Calculated properties

We ran GFN1-xTB (tight binding) on Ga7NP6 in I-4m2, tetragonal (remark: without LO-TO splitting) and found that its highest-frequency Γ mode without LO–TO splitting is 381 cm⁻¹. We ran PBEsol on GaSbO4 in P2/c, monoclinic and found that its G_Hill is 94.64 GPa, its Young's modulus (Voigt–Reuss–Hill average) is 244.3 GPa, its frequency of the highest optical mode at Γ in the computed cell is 749.6 cm⁻¹, its Poisson's ratio (Hill) is 0.291, its polycrystalline P-wave velocity is 6.952 km/s and its shear sound speed (polycrystalline) is 3.775 km/s. When Mo4Ag in I4/m, tetragonal is calculated with HISS, the near-Fermi-level density of states (DOS, window half-width ≈ 0.2 eV) is 0.738 states/eV per atom. When ordered InP0.4As0.6 in I-4m2, tetragonal is calculated with MACE-MPA-0 (machine-learned potential), the formation energy from the elements is -0.24 eV/atom. We ran r2SCAN on CsCl2 in I4/mmm, tetragonal (remark: without LO-TO splitting) and found that its highest-frequency Γ mode without LO–TO splitting is 340 cm⁻¹. When Al5Sb3As2 in Cm is calculated with SevenNet-0 (machine-learned potential) (remark: without LO-TO splitting), the highest-frequency Γ mode without LO–TO splitting is 310 cm⁻¹. We ran PBEsol on MoIr2Ga in P4/mmm, tetragonal and found that its resistivity ρ at 300 K is 11.3 μΩ cm. When Ca2SeH2 in I4/mmm, tetragonal is calculated with HSE06, the calculated direct band gap is 3.232 eV, the harmonic average of the effective mass of holes over crystal directions is 0.663 m_e, the G_Hill is 28.80 GPa, the Young's modulus (Voigt–Reuss–Hill average) is 72.66 GPa, the elastic modulus C11 is 129.8 GPa and the elastic modulus C12 is 10.71 GPa. We ran B1WC on CdHg2Zn2Te5 in R3m and found that its calculated direct band gap is 0.739 eV. When Ir2Al2Ge in P-3m1, trigonal is calculated with HISS, the K_0 is 211 GPa. When MoNiGa in I4mm, tetragonal is calculated with HSE06, the mean atomic volume is 13.1 Å³/atom. When CuZn2Ga in P4/mmm, tetragonal is calculated with WC (remark: doubtful), the ⟨v_F⟩ is 9.421 10⁵ m/s. When AuInAg2 in P4/mmm, tetragonal is calculated with N12, the elastic modulus C33 is 98.29 GPa, the elastic modulus C44 is 38.23 GPa, the Poisson's ratio (Hill) is 0.413, the polycrystalline P-wave velocity is 3.112 km/s, the shear sound speed (polycrystalline) is 1.198 km/s and the elastic-constant Debye temperature T_D is 152.9 K. When Co4Ni in Immm, orthorhombic (+2.4% (100) biaxial strain) is calculated with r2SCAN, the longest center-to-vertex distance in the Ni coordination polyhedron is 2.535 angstrom and the ε_zz (z normal to the (100) plane) is -1.382 %. We ran r2SCAN on Hf2ZrN in Cmmm, orthorhombic and found that its a is 4.860 angstrom, its b-axis length is 9.080 angstrom, its cell length c is 3.199 angstrom, its crystal density is 10.87 g cm⁻³, its mean nearest-neighbor separation is 2.236 angstrom and its distance from nitrogen to the closest atom in its first coordination shell is 2.171 angstrom. We ran BLYP on FeGa2 in Pmmm, orthorhombic and found that its mean atomic volume is 16.5 Å³/atom. When Ba2LaTaO6 in R-3, rhombohedral (-2% (0001) biaxial strain) is calculated with PBEsol (remark: without LO-TO splitting), the highest-frequency Γ mode without LO–TO splitting is 795 cm⁻¹. When CaPd3Au2 in P6/mmm, hexagonal is calculated with WC, the near-Fermi-level density of states (DOS, window half-width ≈ 0.2 eV) is 0.472 states/eV per atom. When PtZnC4N4 in P42/mcm is calculated with r2SCAN, the a is 5.361 angstrom, the cell length c is 13.42 angstrom, the crystal density is 3.140 g cm⁻³ and the mean nearest-neighbor separation is 1.316 angstrom. When it is measured, a = 5.359, c = 13.455 Å (single crystal, 291 K, single-crystal X-ray diffraction). When NdNiSi3 in I4mm is calculated with SevenNet-0 (machine-learned potential), the K_0 is 111 GPa. We ran HSE06 on LiCu2VS3Se in Cm, monoclinic and found that its formation energy from the elements is -0.87 eV/atom. When Sc3MgO in Pm-3m (on the lattice of Sc3ZnO) is calculated with vdW-DF-C09, the near-Fermi-level density of states (DOS, window half-width ≈ 0.2 eV) is 0.524 states/eV per atom. When Mg2ScSn in P4/mmm, tetragonal (+1.2% (001) biaxial strain) is calculated with HSE06, the lowest optical phonon frequency at Γ (imaginary shown as negative) is 143.5 cm⁻¹. We ran PBEsol on BaLaCoO4 in I4mm, tetragonal and found that its net spin moment is 0.35 μB/atom. When SrVZnF6 in P312 is calculated with r2SCAN, the formation energy from the elements is -3.27 eV/atom. We ran PBEsol on Ru3IrNi2 in P3m1, trigonal and found that its near-Fermi-level density of states (DOS, window half-width ≈ 0.2 eV) is 1.285 states/eV per atom, its G_Hill is 137.4 GPa, its Young's modulus (Voigt–Reuss–Hill average) is 358.2 GPa, its elastic modulus C11 is 522.5 GPa, its elastic modulus C12 is 211.2 GPa and its elastic modulus C13 is 189.4 GPa. When CaMgO2 in P4/nmm, tetragonal is calculated with r2SCAN-L, the mean atomic volume is 12.6 Å³/atom. We ran PET-OMat-S (machine-learned potential) on In3AlNAs3 in Cm, monoclinic (in the unit cell of In3AlNP3) (remark: without LO-TO splitting) and found that its highest-frequency Γ mode without LO–TO splitting is 494 cm⁻¹. We ran HSE06 on ZnTlAlSe2STe in P1, triclinic and found that its calculated bandgap is 1.57 eV. We ran HSE12 on LaPtZn in P6_3/mmc, hexagonal and found that its lowest optical phonon frequency at Γ (imaginary shown as negative) is 60.98 cm⁻¹. When ZnPd3Cu4 in Im-3m is calculated with HSE06 (remark: doubtful: the cell and its end members may not have kept one structure), the ΔE_mix vs. Pm-3m PdCu and Pm-3m ZnCu is -61.88 meV atom⁻¹. When InAl5Sb6 in P3m1, trigonal is calculated with PBEsol, the lowest optical phonon frequency at Γ (imaginary shown as negative) is 26.85 cm⁻¹, the mean phonon thermal conductivity κ_ph at a temperature of 300 K is 13.55 W/(m·K), the lattice thermal conductivity perpendicular to the c axis at 300 K is 16.03 W/(m·K) and the average κ_L at 300 K (isotopically pure) is 13.71 W/(m·K).